First-principles data

Y6Co2Ge (yttrium cobalt germanide) (Immm) / r²SCAN / shear modulus: 28.1 GPa / Young's modulus: 72.3 GPa / Poisson ratio: 0.29 / density: 5.42 g/cm³ / hydrostatic bulk modulus: 56.6 GPa / universal anisotropy index: 0.20
post-perovskite F3NaZn (Cmcm) / r²SCAN / shear modulus: 31.8 GPa / Young's modulus: 83.4 GPa / Poisson ratio: 0.31 / density: 4.28 g/cm³ / hydrostatic bulk modulus: 72.5 GPa / universal anisotropy index: 0.70 [measured: bulk modulus 69.88 GPa (synchrotron X-ray diffraction in a diamond anvil cell)]
Sr(ClO4)2·4H2O (P-1) / r2SCAN+rVV10 / shear modulus: 9.3 GPa / Young's modulus: 24.9 GPa / Poisson ratio: 0.34 / density: 2.48 g/cm³ / hydrostatic bulk modulus: 24.9 GPa / universal anisotropy index: 1.3
TiMnRh2 (Fm-3m) / r²SCAN / shear modulus: 84.7 GPa / Young's modulus: 222 GPa / Poisson ratio: 0.31 / density: 8.94 g/cm³ / hydrostatic bulk modulus: 198 GPa / universal anisotropy index: 0.23
ZnVP2O7 (P21/c) / r2SCAN+U / shear modulus: 59.9 GPa / Young's modulus: 156 GPa / Poisson ratio: 0.30 / density: 3.90 g/cm³ / hydrostatic bulk modulus: 129 GPa / universal anisotropy index: 0.73
La-Ir-Pt-Ga compound LaIrPtGa5 (Imm2) / r²SCAN / shear modulus: 42.3 GPa / Young's modulus: 112 GPa / Poisson ratio: 0.32 / density: 9.79 g/cm³ / hydrostatic bulk modulus: 103 GPa / universal anisotropy index: 0.30
Ti6FeTe2 (titanium iron telluride) (P-62m) / r²SCAN / shear modulus: 62.9 GPa / Young's modulus: 160 GPa / Poisson ratio: 0.27 / density: 6.35 g/cm³ / hydrostatic bulk modulus: 117 GPa / universal anisotropy index: 0.19
YAuO (yttrium gold oxide) (P4/nmm) / r²SCAN / shear modulus: 32.6 GPa / Young's modulus: 88.0 GPa / Poisson ratio: 0.35 / density: 9.39 g/cm³ / hydrostatic bulk modulus: 97.1 GPa / universal anisotropy index: 1.4
Fe5Ga2Si (iron gallium silicide) (I4/mmm) / r²SCAN / shear modulus: 73.2 GPa / Young's modulus: 190 GPa / Poisson ratio: 0.30 / density: 7.58 g/cm³ / hydrostatic bulk modulus: 154 GPa / universal anisotropy index: 1.3
Ni12Sb3Si (P4/mmm) / r²SCAN / shear modulus: 75.2 GPa / Young's modulus: 200 GPa / Poisson ratio: 0.33 / density: 9.47 g/cm³ / hydrostatic bulk modulus: 197 GPa / universal anisotropy index: 0.10
Ti2RuS4 (titanium ruthenium sulfide) (C2/m) / r²SCAN / shear modulus: 67.3 GPa / Young's modulus: 170 GPa / Poisson ratio: 0.26 / density: 4.73 g/cm³ / hydrostatic bulk modulus: 117 GPa / universal anisotropy index: 0.49
W2Ir3B5 (tungsten iridium boride) (Imm2) / r²SCAN / shear modulus: 197 GPa / Young's modulus: 492 GPa / Poisson ratio: 0.25 / density: 15.6 g/cm³ / hydrostatic bulk modulus: 322 GPa / universal anisotropy index: 0.12
SrAl2Se4 (strontium aluminum selenide) (Cccm) / r2SCAN+rVV10 / shear modulus: 23.0 GPa / Young's modulus: 57.0 GPa / Poisson ratio: 0.24 / density: 4.09 g/cm³ / hydrostatic bulk modulus: 35.6 GPa / universal anisotropy index: 0.48
CoNiSn2 (P2/m) / r²SCAN / shear modulus: 61.4 GPa / Young's modulus: 157 GPa / Poisson ratio: 0.28 / density: 8.68 g/cm³ / hydrostatic bulk modulus: 116 GPa / universal anisotropy index: 0.23
ScHf2ZrP4 (P2/m) / r²SCAN / shear modulus: 82.8 GPa / Young's modulus: 206 GPa / Poisson ratio: 0.25 / density: 7.04 g/cm³ / hydrostatic bulk modulus: 136 GPa / universal anisotropy index: 1.1
Cu6CrO8 (Pm-3) / r2SCAN+U / shear modulus: 43.5 GPa / Young's modulus: 120 GPa / Poisson ratio: 0.38 / density: 5.95 g/cm³ / hydrostatic bulk modulus: 170 GPa / universal anisotropy index: 6.8
Ag9NO11Si2 (P1) / r²SCAN / shear modulus: 13.8 GPa / Young's modulus: 39.2 GPa / Poisson ratio: 0.42 / density: 6.34 g/cm³ / hydrostatic bulk modulus: 67.5 GPa / universal anisotropy index: 1.4
CFe2PY (Cmcm) / r²SCAN / shear modulus: 94.0 GPa / Young's modulus: 229 GPa / Poisson ratio: 0.22 / density: 6.09 g/cm³ / hydrostatic bulk modulus: 135 GPa / universal anisotropy index: 0.15
Sr2IrTaO6 (strontium iridium tantalum oxide) (Fm-3m) / r²SCAN / shear modulus: 85.0 GPa / Young's modulus: 223 GPa / Poisson ratio: 0.31 / density: 8.42 g/cm³ / hydrostatic bulk modulus: 197 GPa / universal anisotropy index: 1.3
Gd4Zr3O12 (P1) / r²SCAN / shear modulus: 75.1 GPa / Young's modulus: 196 GPa / Poisson ratio: 0.31 / density: 7.10 g/cm³ / hydrostatic bulk modulus: 168 GPa / universal anisotropy index: 0.27
Sc-Pd-Ga compound ScPdGa5 (P4/mmm) / r²SCAN / shear modulus: 39.1 GPa / Young's modulus: 103 GPa / Poisson ratio: 0.32 / density: 6.91 g/cm³ / hydrostatic bulk modulus: 92.5 GPa / universal anisotropy index: 0.43
WFePt2 (P4/mmm) / r²SCAN / shear modulus: 130 GPa / Young's modulus: 334 GPa / Poisson ratio: 0.28 / density: 17.9 g/cm³ / hydrostatic bulk modulus: 252 GPa / universal anisotropy index: 0.69
Nb-V-W compound Nb2V4W3 (P-3m1) / r²SCAN / shear modulus: 40.2 GPa / Young's modulus: 114 GPa / Poisson ratio: 0.42 / density: 11.5 g/cm³ / hydrostatic bulk modulus: 227 GPa / universal anisotropy index: 2.0
Ba-Pt-In-Ga compound Ba2Pt3InGa4 (P-4m2) / r²SCAN / shear modulus: 20.5 GPa / Young's modulus: 56.8 GPa / Poisson ratio: 0.39 / density: 9.48 g/cm³ / hydrostatic bulk modulus: 82.3 GPa / universal anisotropy index: 1.8
GeO8S2 (C2/c) / r2SCAN+rVV10 / shear modulus: 12.8 GPa / Young's modulus: 31.5 GPa / Poisson ratio: 0.23 / density: 3.11 g/cm³ / hydrostatic bulk modulus: 12.4 GPa / universal anisotropy index: 7.0 [measured: GeO8S2 (phase not stated): density 3.92 g/cm³]
Rh4Sn3Sb (Pm) / r²SCAN / shear modulus: 49.5 GPa / Young's modulus: 133 GPa / Poisson ratio: 0.34 / density: 9.91 g/cm³ / hydrostatic bulk modulus: 131 GPa / universal anisotropy index: 2.3
Sc4Pt5Cu (P4/mmm) / r²SCAN / shear modulus: 55.9 GPa / Young's modulus: 150 GPa / Poisson ratio: 0.34 / density: 12.1 g/cm³ / hydrostatic bulk modulus: 160 GPa / universal anisotropy index: 0.82
PdRe2O8 (palladium rhenium oxide) (P-3) / r2SCAN+rVV10 / shear modulus: 12.7 GPa / Young's modulus: 31.6 GPa / Poisson ratio: 0.24 / density: 5.73 g/cm³ / hydrostatic bulk modulus: 19.2 GPa / universal anisotropy index: 1.8
V-Mo-Al compound V5Mo2Al (I4/mmm) / r²SCAN / shear modulus: 84.4 GPa / Young's modulus: 223 GPa / Poisson ratio: 0.32 / density: 7.03 g/cm³ / hydrostatic bulk modulus: 207 GPa / universal anisotropy index: 0.01
TaFeRuAl (F-43m) / r²SCAN / shear modulus: 148 GPa / Young's modulus: 371 GPa / Poisson ratio: 0.25 / density: 11.1 g/cm³ / hydrostatic bulk modulus: 247 GPa / universal anisotropy index: 0.00
Cr-Ru-Zn compound CrRuZn2 (P4mm) / r²SCAN / shear modulus: 71.7 GPa / Young's modulus: 185 GPa / Poisson ratio: 0.29 / density: 8.74 g/cm³ / hydrostatic bulk modulus: 147 GPa / universal anisotropy index: 2.0
Bi2La6Se3Te (C2/m) / r2SCAN+rVV10 / shear modulus: 34.7 GPa / Young's modulus: 88.3 GPa / Poisson ratio: 0.27 / density: 7.06 g/cm³ / hydrostatic bulk modulus: 64.6 GPa / universal anisotropy index: 2.2